rev-vdW-DF2 gives a (110)-cut slab of PbSe (approx. thickness 13 Å, Sn instead of the outermost Pb) an avg. NN distance r_NN of 2.881 angstrom, a thickness d from the bottommost to the topmost atom of 10.69 angstrom and a nearest-neighbour distance from a substitution site to the rest of the slab of 2.834 angstrom.

DFT (PBE) gives the (010) surface of PdSeS (P212121) (11.5 Å film) a theoretical VBM–CBM gap of 0.0 eV. When bulk PdSeS (alloy, Pbca) is measured, the band gap is 0.65 eV.

DFT-LDA predicts that ZrTi2(11-20) surface (P-6m2, hexagonal) (9.4 Å slab) has a density of states within about 0.2 eV of the Fermi energy of 1.623 states/eV per atom.

RPBE predicts that a sheet of NbV3S4Se4 (remark: doubtful: it includes the strain energy of another functional's geometry) has an enthalpy of mixing from the two-dimensional end members VSSe and NbSSe of the same structure type of 2.038 meV/atom.

DFT-LDA gives Ti2HgSn(110) surface (Pmmm, orthorhombic) (4.8 Å slab) a work function of 4.6 eV.

DFT-LDA gives a neutral C interstitial in MnS (R-3m) (28-atom cell) a net spin magnetisation per cell of 2 μB and a highest spin magnetic moment among all atomic sites of 4.436 μB.

RPBE predicts that 4H-Ge(0001) surface (slab thickness 20.0 Å, H-passivated) has an E_vac − E_VBM of 4.2 eV.

DFT (PBE) predicts that the (11-20) surface of PbS (P63mc) (6.2 Å film) (remark: doubtful: it includes the strain energy of another functional's geometry) has a γ_surf of 0.4 J/m2.